Computed values

LaScO3 [P3m1] by SevenNet-l3i5 (machine-learned potential) → volume 14.2 Å³ per atom [measured: LaScO3 (Pnma): volume = 13.31 Å³/atom (diffraction)]
HfTa3O8 [C2/m] by SevenNet-l3i5 (machine-learned potential) → volume 12.2 Å³ per atom
RhNiAl2 [P4/mmm] by GGA-PBEsol → computed band gap 0.00 eV
Zr4Ti3N7 [C2/m], +1% biaxial strain in the (001) plane by GGA-PBEsol → longest distance from Ti to its first shell of neighbours 2.247 Å, strain normal to the (001) plane -0.697 %
Zn3Ge2 [P4/mbm] by r2SCAN meta-GGA → density 6.514 g/cm³, mean distance to the nearest neighbour 2.578 Å, lattice constant a 6.677 Å, lattice constant c 3.904 Å, mean distance from the Zn site to its first shell of neighbours 2.749 Å
Ga6N5P [P3m1] by PET-OMat-S (machine-learned potential) → lowest optical phonon at the zone centre (negative if imaginary) 60.97 cm⁻¹
WS2 [P-3m1], at 3 GPa by GFN1-xTB (tight binding) → volume 15.6 Å³ per atom [measured: WS2 (R3m) at ambient pressure: volume = 17.74 Å³/atom (diffraction)]
In2GaAlN4 [P3m1], +1% biaxial strain in the (0001) plane, other dimensions held by GGA-PBE → mean electron mass 0.09 electron masses
TiTaRuCo5 [Pmm2], -1% biaxial strain in the (100) plane by MACE-MPA-0 (machine-learned potential) → volume 12.3 Å³ per atom
SnGe3 [P3m1] by DFT-LDA → energy of formation 0.06 eV per atom
In3AlS4 [I-42m] by GGA-PBEsol (remark: doubtful: the gap is so narrow that the bands may be crossed or inverted) → computed band gap 0.04 eV
beta-SiC, +3% uniaxial strain along [110] by SevenNet-l3i5 (machine-learned potential) → energy relative to the unstrained cell 9.354 meV/atom, uniaxial stress, positive in tension 9.557 GPa